* Mn2Al2O7 (P2/m), (103) surface: r²SCAN surface energy 1.27 J/m2
* ordered FePd2Se0.5S1.5 (Cm), spin polarisation off: r²SCAN volume 14.7 Å³/atom
* NbFeTe2 (Pmna): r²SCAN (remark: the magnetic order is undecided) largest atomic moment 2.56 μB, magnetisation 0.00 T, size of the spin polarisation at Fermi level 0.00 %, lead of parallel spins over the best other order -1 meV per magnetic atom
* CoTe2 (Pbca), double counting: fixed, bands: r2scan, kelvin: 600: r2SCAN+DMFT at 600 K with a fixed double counting, paramagnetic paramagnet's gap by DMFT 0.0 eV, paramagnet's largest lasting local moment along one axis by DMFT 0.61 μB, largest instantaneous local moment along one axis by DMFT 1.44 μB; vs experiment: CoTe2 (Pnnm): band gap 0 eV (a metal, no gap)
* WGe2 (Pnma): r²SCAN density 11.57 g/cm³, energy above competing phases 71 meV/atom, cohesive energy 5.17 eV/atom, states at Fermi level 0.11 per eV per atom; vs experiment: WGe2 (MoSi2 type, I4/mmm): density 12.1 g/cm³ (X-ray density, Ge-rich limit of homogeneity range, X-ray powder diffraction)
* Ni4Mn12TaTi3Zr4 (R3): r²SCAN density 7.35 g/cm³, energy above competing phases 54 meV/atom, cohesive energy 4.44 eV/atom, states at Fermi level 0.79 per eV per atom
* SiP2O7 (C2/c), no spin: r²SCAN volume 9.7 Å³/atom; vs experiment: SiP2O7 (P21/c): volume 11.01 Å³/atom (diffraction)
* NiCu3O4 (P-1): r2SCAN+U net moment 0.12 μB/atom